Computed values

compound, space group, system, method, result, experimental value
O₅Sc₂Tc, C2/c, -, HSE, theoretical band gap 2.50 eV, -
Ag₃Mg₃Sc₄, Cmmm, -, r²SCAN, magnetic moment 0.00 μB/atom, -
ThCr2Si2-type As₂BaPd₂, -, (102) facet, r²SCAN, surface energy 0.61 J/m2, -
MgO₄Ti₂, I4₁/a, -, r2SCAN+U, largest atomic moment 0.66 μB; magnetisation 0.00 T; lead of parallel spins over the best other order -10 meV per magnetic atom, -
Ca₃O₅Zr, P2₁/c, -, r²SCAN, theoretical band gap 4.16 eV, -
MgNi₅Sc, R3m, -, r²SCAN, formation energy -0.32 eV/atom, -
MoO₅Sr₂, Pnma, -, r²SCAN, formation energy -2.82 eV/atom, -
IrO₆YZr, Pbca, -, r²SCAN, largest atomic moment 0.55 μB; magnetisation 0.00 T; lead of parallel spins over the best other order -85 meV per magnetic atom, -
CuCo2O3, P3m1, -, r2SCAN+U, volume 10.6 Å³/atom, -
SiO2, I-43m, -, the RPA on the volume (on r2SCAN's orbitals), volume by the RPA 19.10 Å³ per atom, SiO2 (P3221): volume 12.54 Å³/atom (diffraction)
Ta4O5, I41/amd, -, r²SCAN, theoretical band gap 0.00 eV, -
MoNi4P, P21/m, -, r²SCAN, density 8.85 g/cm³; energy above competing phases 56 meV/atom; cohesive energy 4.86 eV/atom; states at Fermi level 1.08 per eV per atom, -